{"formula": "Bi₂O₂S(100)", "sg": "Pnnm", "case": "7.6 Å thick", "xc": "r2SCAN+rVV10", "calculated band gap [eV]": 2.0}
{"formula": "Al₄La₃Ge₂(010)", "sg": "C2/m", "case": "6.5 Å thick", "xc": "HSE06", "calculated band gap [eV]": 0.0}
{"formula": "CsRbNaYCl6", "sg": "F-43m", "xc": "HSE06@PBE", "calculated band gap [eV]": 6.6}
{"formula": "Zn₂CdSTe₂(100)", "sg": "I4̄m2", "case": "8.4 Å thick", "xc": "HSE06", "calculated band gap [eV]": 2.0}
{"formula": "Hg(101̄0)", "sg": "P6₃/mmc", "case": "11.0 Å thick", "xc": "HISS", "calculated band gap [eV]": 0.0, "experiment": "bulk Hg (solid, R-3m): band gap = 0 eV (a metal, no gap)"}
{"formula": "AuNiTaTi", "sg": "P4mm", "xc": "PBEsol", "calculated band gap [eV]": 0.0}
{"formula": "RuBaAs", "sg": "P4/nmm", "xc": "HISS", "calculated band gap [eV]": 0.0}
{"formula": "Y6Rh5Pd", "sg": "Cmmm", "case": "(010) surface, 21.5 Å film", "xc": "HISS", "calculated band gap [eV]": 0.0}
{"formula": "Ag4Zn", "sg": "C2/m", "case": "(100) surface, 9.5 Å film", "xc": "HSEsol", "calculated band gap [eV]": 0.0}
{"formula": "SiP", "sg": "R3̄m", "case": "two-dimensional structure, 3L", "xc": "HSE06+D3", "calculated band gap [eV]": 1.7, "experiment": "bulk SiP (Cmc21): band gap = 1.71 eV"}
{"formula": "NiPdPt₂Fe₂(010)", "sg": "Cm", "case": "3.8 Å thick", "xc": "PBEsol+DMFT", "calculated band gap [eV]": 0.0}
{"formula": "Hg₃CdSe₂Te₂", "sg": "R3m", "xc": "HSE06", "calculated band gap [eV]": 0.0}
{"formula": "B2CSe", "sg": "I-42d", "xc": "AM05", "calculated band gap [eV]": 0.7}
{"formula": "WLa₂N₄(001)", "sg": "Fddd", "case": "9.8 Å thick", "xc": "HSE06", "calculated band gap [eV]": 2.1}
{"formula": "GaIn₂Te₂Se", "sg": "Imm2", "xc": "r2SCAN", "calculated band gap [eV]": 0.0}
{"formula": "Gd2O2Te", "sg": "I4/mmm", "case": "(101) surface, 11.2 Å film", "xc": "PBEsol", "calculated band gap [eV]": 0.9}
{"formula": "BaCdOPo", "sg": "P63mc", "xc": "HSE06", "calculated band gap [eV]": 1.5}
{"formula": "PbSnOs₂V₂Li₂", "sg": "P4̄m2", "xc": "PBEsol+DMFT", "calculated band gap [eV]": 0.0}
{"formula": "HfIn₂SiO₇(010)", "sg": "Cm", "case": "8.8 Å thick", "xc": "HISS", "calculated band gap [eV]": 5.1}
{"formula": "Al₄RhIr", "case": "film, in (010) orientation,, approximately 7 Å thick, indexed in the ordered unit cell, with Co on the outermost Al sites", "xc": "PBEsol+DMFT", "calculated band gap [eV]": 0.0}
{"formula": "CuNi₂Fe₃", "sg": "C2", "xc": "HSEsol", "calculated band gap [eV]": 0.0}
{"formula": "KNa2Au3AsP", "sg": "R3m", "xc": "HSE06", "calculated band gap [eV]": 0.8}
{"formula": "In₂Ag₃LiBa₂Ge₂", "sg": "Pmm2", "xc": "PBEsol", "calculated band gap [eV]": 0.0}
{"formula": "AlMg₂NaS₄(100)", "sg": "I4̄2m", "case": "6.0 Å thick", "xc": "HSE06", "calculated band gap [eV]": 2.9}